Within PBEsol, Hf2Nb2VN5 [P3m1] is found to have a mean atomic volume of 10.6 Å³ per atom.
Ba2SnS4 [Ama2] was studied in r2SCAN, where its mean atomic volume equals 30.7 Å³ per atom. In experiments on Ba2SnS4 (Pna21), the volume is 29.54 Å³/atom (diffraction).
Cs2AuBr [P4/mmm] was studied in r2SCAN+D3(BJ), where its mean atomic volume equals 38.8 Å³ per atom.
Within r2SCAN+D4, AlCuS2 [P6_3/mmc, no. 194] is found to have a mean atomic volume of 18.3 Å³ per atom. In experiments on AlCuS2 (I-42d), the volume is 18.38 Å³/atom (diffraction).